First-principles data

Bi2SrTe4 (space group R-3m, #166) | HSE06 with spin-orbit coupling | computed bandgap: 0.31 eV
Re3S2Br5 (space group I-4) | GGA-PBE | magnetic moment: 0.00 μB per atom
Pt4ULa (space group F-43m, #216) | GGA-PBE | formation energy from the elements: -0.80 eV/atom
MgFe(SO4)2 (space group C2/m), element: Fe | PBEsol+U+V (U and V by linear response) | fundamental gap from Hubbard-corrected PBEsol (PBEsol+U+V): 5.27 eV
Sn2Ru (space group I4/mcm, #140) | r²SCAN | volume: 19.6 Å³/atom; vs observed: volume 19.37 Å³/atom (diffraction)
ferrous niobate (space group P4_2/mnm, #136) | r²SCAN | formation energy from the elements: -2.57 eV/atom
Eu3(PO4)2 (space group P-3) | r²SCAN (remark: the magnetic order is undecided) | magnetic moment: 1.62 μB per atom
Ga4TlAs2P3 (space group C2, #5) | HSE | computed direct band gap: 1.53 eV
TiIn2Cu2S4 (space group P4_2/mcm, #132) | r2SCAN+rVV10 | theoretical density: 4.60 g/cc | E_hull (compound itself excluded from the hull): 127 meV atom⁻¹ | crystal binding energy relative to isolated atoms: 4.14 eV/atom
TlIr2Te2Cl3 (space group Cmcm) | HSE | computed direct band gap: 2.14 eV
MnCuSeBr (space group P4/nmm, #129) | GGA-PBE | theoretical density: 4.34 g/cc | crystal binding energy relative to isolated atoms: 3.24 eV/atom
Li2BeF4 (space group Fd-3m) | r²SCAN | formation energy from the elements: -3.32 eV/atom; vs observed: Li2BeF4 (hexagonal, R-3): formation enthalpy -2272.7 kJ/mol (298 K)
V2KCsCl6 (space group P-6m2, #187) | r2SCAN+U | theoretical density: 3.02 g/cc | E_hull (compound itself excluded from the hull): 6 meV atom⁻¹
BeNi6Li3B2 (space group R-3m, #166) | r²SCAN | magnetic moment: 0.00 μB per atom
Mg2H13B3 (space group R32, #155) | r²SCAN | theoretical density: 0.57 g/cc | E_hull (compound itself excluded from the hull): 14 meV atom⁻¹ | crystal binding energy relative to isolated atoms: 3.15 eV/atom
BiBaF6 (space group P1, #1) | G0W0 from HSE06 | min. Eg^dir (G0W0, HSE06 start): 5.00 eV | excess of the smallest direct quasiparticle bandgap over the fundamental one in one-shot GW from HSE06: 0.18 eV
Sn2Ga4Mn6Sc (space group P6/mmm, #191) | r²SCAN | maximum local magnetic moment: 3.44 μB | magnetic polarization J: 0.00 T | abs(P(EF)): 0.0 % | energy of the lowest non-ferromagnetic order relative to the ferromagnetic state: -40 meV per magnetic atom
NbK2O3F (space group I4mm, #107) | r2SCAN+rVV10 | magnetic moment: 0.00 μB per atom
NaSr2ScSe4 (space group Cmmm) | HSE | computed bandgap: 2.59 eV
t-lithium iron dioxide (space group Pna2_1, #33) | r2SCAN+U | formation energy from the elements: -1.94 eV/atom; vs observed: LiFeO2 (alloy, Fm-3m): formation enthalpy -750.7 kJ/mol (solution calorimetry)
InCa2RbBr6 (space group Amm2, #38) | an optimally tuned hybrid with spin-orbit coupling | computed bandgap: 5.50 eV
Sn2CaCl6 (space group Amm2, #38) | r2SCAN+rVV10 | volume: 24.6 Å³/atom
SrSiB2O6 (space group Ama2) | GGA-PBE | theoretical density: 3.48 g/cc | E_hull (compound itself excluded from the hull): 91 meV atom⁻¹ | crystal binding energy relative to isolated atoms: 6.40 eV/atom
MoVKO6 (space group P2_1, #4) | HSE | computed bandgap: 3.80 eV
Cs3Tl3Bi2 (space group Cmcm) | GGA-PBE | theoretical density: 5.74 g/cc | E_hull (compound itself excluded from the hull): -24 meV atom⁻¹ | crystal binding energy relative to isolated atoms: 1.94 eV/atom
Tl2RaTe4 (space group P4/nbm) | r²SCAN | theoretical density: 6.64 g/cc | crystal binding energy relative to isolated atoms: 2.80 eV/atom
AuNa3O (space group Pm-3m, #221) | r²SCAN | theoretical density: 5.03 g/cc | E_hull (compound itself excluded from the hull): 30 meV atom⁻¹
V2O5H3 (space group C2/m, #12) | r2SCAN+rVV10 | formation energy from the elements: -1.95 eV/atom
BeCaK2F6 (space group Fm-3m, #225) | r2SCAN0 | volume: 12.6 Å³/atom
Mn2CdOSe2 (space group I-4m2, #119) | r2SCAN+rVV10 | maximum local magnetic moment: 3.88 μB | magnetic polarization J: 0.00 T | energy of the lowest non-ferromagnetic order relative to the ferromagnetic state: -199 meV per magnetic atom
Tl3SbSe3 (space group R3m) | optB86b-vdW | magnetic moment: 0.00 μB per atom
K2NaAlF6 (space group Fm-3m) | r2SCAN+rVV10 | theoretical density: 3.10 g/cc | E_hull (compound itself excluded from the hull): -51 meV atom⁻¹ | crystal binding energy relative to isolated atoms: 4.72 eV/atom; vs observed: density 2.99 g/cm³ (elpasolite, measured specific gravity)